DFT results

Formula & Symmetry & System & Theory & Remark & Result & lab value \\
\hline
Mg3Ga2S6 & R-3m & - & DFT-r2SCAN & - & ΔE$_f$ -1.29 eV atom⁻¹ & - \\
CdCu$_{15}$Ga$_4$ & P4/mmm & - & DFT-PBEsol & - & ΔE$_f$ -0.08 eV atom⁻¹ & - \\
Na5Zr2F13 & C2/m & - & r2SCAN+rVV10 & - & ΔE$_f$ -3.61 eV atom⁻¹ & - \\
Ag$_4$Ir$_3$MnO$_{32}$S$_8$ & P$\bar{1}$ & - & r2SCANh & - & total magnetic moment per atom 0.12 μB/atom & - \\
InNa$_3$O$_3$ & P$\bar{1}$ & - & DFT-r2SCAN & - & shear modulus μ 21 GPa; Young's modulus 54 GPa & - \\
Hf$_3$N$_2$O$_3$ & Cmcm & - & TASK & - & theoretical TASK lowest direct band gap minus fundamental band gap 0.14 eV & - \\
Hf$_5$Sc$_5$Si$_6$ & Amm2 & - & DFT-r2SCAN & 33% if the elements aren't told apart & percentage of total facet area from the dominant form in the equilibrium morphology 23 % & - \\
Cs$_2$HgTe & Fm$\bar{3}$m & - & r2SCAN+rVV10 & - & shear modulus μ 7 GPa; Young's modulus 19 GPa & - \\
NbTeSe & R3m & - & r2SCAN+rVV10 & the magnetic order is undecided & site magnetic moment (max.) 0.51 μB; magnetisation μ$_{0M}$ 0.13 T; unsigned degree of spin polarisation at E$_F$ 66 %; energy of the lowest non-ferromagnetic order relative to the ferromagnetic state 1 meV per magnetic atom & - \\
Bi$_2$ILaO$_4$ & P4/mmm & - & DFT-r2SCAN & - & cell volume per atom 19.7 Å^3/atom & volume 19.32 Å³/atom (diffraction) \\
Ag$_2$GaInS$_4$ & I$\bar{4}$ & - & DFT-r2SCAN & - & cell volume per atom 23.0 Å^3/atom & - \\
gamma-O$_3$W & - & (001) face & r2SCAN+rVV10 & - & ionization potential (IP) 8.25 eV & - \\
Ca$_4$In$_2$N & I4$_1$/amd & - & RPBE & −0.55 eV on another face & N adsorption energy (RPBE) -0.30 eV & - \\
C40 CrSi$_2$ & P6$_2$22 & - & r2SCANh & - & total magnetic moment per atom 0.00 μB/atom & - \\
HgI$_6$Tl$_4$ & P4/mnc & - & r2SCAN+rVV10 & - & cell volume per atom 37.0 Å^3/atom & volume 37.56 Å³/atom (diffraction) \\
LuO$_4$W & P2/c & - & r2SCAN+rVV10 & - & incompressibility 184 GPa & - \\
Pt$_2$Te$_3$ & R$\bar{3}$m & - & r2SCAN+rVV10 & - & elongation of the Wulff shape 1; flatness of the equilibrium crystal shape 3.446; percentage of total facet area from the dominant form in the equilibrium morphology 59 %; weighted surface energy γ̄ (Wulff shape) 0.51 J/m²; formation energy ΔE$_f$ for a 5 nm crystallite -0.287 eV atom⁻¹; equilibrium crystal shape (ECS) sphericity Ψ 0.72 & - \\
AlCoSi & P2$_1$/m & - & DFT-r2SCAN & - & incompressibility 153 GPa & - \\
CaGa$_2$O$_4$ & Fd$\bar{3}$m & (311) face & DFT-r2SCAN & - & surface energy per unit area 0.93 J/m² & - \\
GeMnZr & Pnma & - & DFT-r2SCAN & - & calculated density 7.08 g/cm^3; decomposition energy ΔE$_d$ (compound minus competing phases) 6 meV atom⁻¹; cohesive energy of the solid 4.97 eV atom⁻¹; DOS at the Fermi level 0.27 per eV per atom & - \\
CoLaNi$_4$ & Cmmm & (010) face, slab: large & DFT-r2SCAN & - & ΔE_C* (r2SCAN) 1.29 eV & - \\
Al$_7$Cu$_5$Th & Imm2 & - & DFT-r2SCAN & - & incompressibility 122 GPa & - \\
As$_{32}$Be$_{15}$Si$_{16}$Sn & I$\bar{4}$ & - & r2SCANh & - & cell volume per atom 19.1 Å^3/atom & - \\
In$_2$Pd$_5$Pt$_5$ & C2/m & (31$\bar{3}$) face & DFT-r2SCAN & - & surface energy per unit area 1.41 J/m² & - \\
Mo$_3$W & Fm$\bar{3}$m & (210) face & DFT-r2SCAN & - & surface energy per unit area 3.51 J/m² & - \\
K$_3$Se$_4$Ta & Pnma & - & r2SCAN+rVV10 & - & position of the hole polaron level relative to the valence band edge 0.45 eV; self-trapping energy of the hole polaron 0.081 eV & - \\
MoTi$_5$ & P$\bar{1}$ & - & DFT-r2SCAN & - & cell volume per atom 16.8 Å^3/atom & - \\
As$_{32}$Cd$_7$Ge$_8$HfIn$_{16}$ & I$\bar{4}$2m & - & r2SCAN+rVV10 & - & cell volume per atom 26.6 Å^3/atom & - \\
Cu$_2$PbTe$_3$ & Imm2 & - & r2SCAN+rVV10 & - & calculated density 6.80 g/cm^3; decomposition energy ΔE$_d$ (compound minus competing phases) 102 meV atom⁻¹; cohesive energy of the solid 3.25 eV atom⁻¹; DOS at the Fermi level 0.48 per eV per atom & - \\
CuGa$_2$Rh & Fm$\bar{3}$m & (110) face & RPBE & on (110), next to Cu, Ga and Rh & DFT-RPBE N$_2$ dissociation barrier starting from the gas-phase molecule 3.72 eV; N$_2$ dissociation TS energy (RPBE) 3.718 eV; dissociative chemisorption energy of N$_2$ with fragments on neighbouring sites at the RPBE level 2.37 eV & - \\
HfSi2O6 & Ibam & - & DFT-r2SCAN & - & incompressibility 24 GPa & - \\
C-type Lu$_2$O$_3$ & - & $\mathrm{Be_{i}}$ center & DFT-r2SCAN & - & volume change on inserting one Be atom 12.1 Å³; difference in total cell magnetic moment (with minus without one interstitial Be atom) 0.00 μB & - \\